First-principles data

crystal  space group  case  method  remark  result  experimental value
cubic WV$_2$  Fd$\bar{3}$m, #227  -  DFT (r2SCAN)  -  a-axis length 6.961 Å  -
orthorhombic ordered Sn$_{0.5}$Ge$_{0.5}$N  Ima2, #46  -  DFT (r2SCAN)  -  ΔE$_f$ 0.04 eV/atom  -
Hf2MoPd  P4/mmm  (110) surface, 9.3 Å film  vdW-DF-cx  -  work function φ 3.92 eV  -
monoclinic Ag$_4$PtTi$_7$  C2/m, #12  -  DFT-PBEsol  -  crystal density 8.255 g/cc; average distance from each atom to its closest neighbor 2.696 Å; a-axis length 8.266 Å; unit-cell parameter b 8.409 Å; c-axis length 5.946 Å; β (conventional cell) 110.6 °  -
Ni3Ge2  R-3m  (0001) surface, 6.1 Å film  DFT (LDA)  doubtful: it includes the strain energy of another functional's geometry  surface energy 1.88 J/m²  -
rhombohedral Nb$_2$ZrN$_3$  R32, #155  neutral missing Nb atom (site 2 of 2), 48-atom simulation cell, with respect to the elemental phases  MACE-MPA-0 (machine-learned potential)  -  E$_{form}$ 1.01 eV  -
monoclinic Cu$_3$Ni$_2$Y$_2$  C2/m, #12  neutral Cu-on-Ni antisite defect, 28 atoms per supercell  DFT-PBEsol  -  average outward relaxation of the first-neighbor shell around the defect 0.012 Å; maximum change in position of a host atom 0.079 Å  -
hexagonal SnCu$_3$  P6$_3$/mmc, #194  -  DFT (LDA)  -  electronic DOS in a window of about ±0.4 eV centered on the Fermi energy 0.260 states/eV per atom  -
tetragonal Ni$_4$IrLa$_2$Sb$_3$  P$\bar{4}$m2, #115  neutral missing Ni atom (site 1 of 3), 30 atoms per supercell  PBEsol+DMFT  -  largest lasting magnetic moment of any d shell in the paramagnetic regime 0.144 Bohr magnetons; largest unscreened (instantaneous) d-shell local moment 1.006 Bohr magnetons  -
M'-TaYO$_4$  P2/c, #13  substitutional Na on the Ta site, x_Na = 25%  DD-r2SCANH  doubtful  calculated width of the largest electronic gap close to E$_F$ 3.432 eV  TaYO4 (P2/c): optical gap 5.1 eV (at an unstated temperature, from absorption and luminescence, on a powder)
ilmenite-type MnCoO$_3$  -  neutral Li interstitial, 40-atom simulation cell, with respect to the elemental phases  DFT (r2SCAN)  doubtful  E$_{form}$ -1.38 eV  -
hexagonal Sn$_5$NiY$_3$  P$\bar{6}$2m, #189  -  MACE-MPA-0 (machine-learned potential)  doubtful: the cell is unstable against strain in DFT  G$_{VRH}$ 10.57 GPa; polycrystalline Young's modulus (Hill) 30.03 GPa; elastic stiffness constant C$_{11}$ 76.81 GPa; elastic stiffness constant C$_{12}$ 73.81 GPa; elastic stiffness constant C$_{13}$ 38.74 GPa; elastic stiffness constant C$_{33}$ 109.5 GPa  -